DFT results

TM predicts that rhombohedral Ag3Ni2 (R-3m, rhombohedral) has a DOS within ~0.2 eV of E_F of 0.799 states/eV per atom, a spin polarization P close to the Fermi level of -44.39 % and a highest spin magnetic moment among all atomic sites of 0.334 μB.

rVV10 gives Nb3MoS8 (R3m) a cell volume per atom of 19.5 Å^3/atom.

HSE06 predicts that tetragonal AgGa2W (P4/mmm, tetragonal) has a cell volume per atom of 15.8 Å^3/atom.

r2SCAN predicts that cubic AlCuRhTi (F-43m, cubic) has an electrical resistivity at 300 K of 47.5 uOhm cm.

r2SCAN predicts that tetragonal N2Sr (I4/mmm, tetragonal) has an a-axis length of 3.810 Å, a unit-cell parameter c of 6.287 Å, a calculated density of 4.207 g/cm^3 and a nearest-neighbor distance averaged over all atoms of 1.673 Å. When it is measured, a = 3.805, c = 6.296 Å (298 K, powder X-ray diffraction).

AM05+SOC gives PtCu3 (Pm-3m) a formation energy of -0.12 eV atom⁻¹. Experimentally, it has a formation enthalpy of -43.19 kJ/mol (powder, direct synthesis calorimetry).

HSE06+D3(BJ) predicts that triclinic PtS2SeSnTe (P1, triclinic) has a calculated band-gap energy of 0.65 eV.

r2SCAN gives orthorhombic ordered Ga0.25Al0.75Sb0.75As0.25 (Pmm2, orthorhombic) ((100) in-plane biaxial strain of +1.5%) a cell volume per atom of 28.3 Å^3/atom.

r2SCAN gives orthorhombic Fe3Ge3Hf2Ru3Ti (Imm2, orthorhombic) a softest optical mode frequency at q = 0 (negative if unstable) of 119.4 1/cm.

r2SCAN gives rhombohedral AlCdSbSe (R3m, rhombohedral) an electron effective mass m* of 0.12 m0.

r²SCAN+D3(BJ)-ATM+SOC gives trigonal BiFTe (P3m1, trigonal) a cell volume per atom of 25.2 Å^3/atom.

PET-MAD-S 1.6 (machine-learned potential) gives rhombohedral ordered In0.25Ga0.25Sc0.5N (R3m, rhombohedral) a cell volume per atom of 14.0 Å^3/atom.